Q: What does WC give for cupric molybdate (P4/nbm)?
A: The magnetic moment is 0.16 μB per atom.

Q: What does r²SCAN give for RuSb (Pnma) (+2.4% (010) biaxial strain)?
A: The lattice constant a is 6.017 Å, the lattice constant b is 3.660 Å, the lattice constant c is 6.751 Å, the density is 9.956 g/cm³, the mean distance to the nearest neighbour is 2.631 Å and the shortest distance from Sb to its first shell of neighbours is 2.631 Å.
Measurements on RuSb (Pnma) find a = 5.961, b = 3.702, c = 6.58 Å (diffraction, on the paper's own axes).

Q: What does GGA-PBEsol give for Fe2Ni5Pt (Cmmm) (+1% (001) biaxial strain)?
A: The longest distance from Ni to its first shell of neighbours is 2.651 Å and the strain normal to the (001) plane is -1.198 %.

Q: What does vdW-DF-C09 give for CuO2F (C2221) (-1% biaxial strain in the (001) plane)?
A: The volume is 10.0 Å³ per atom.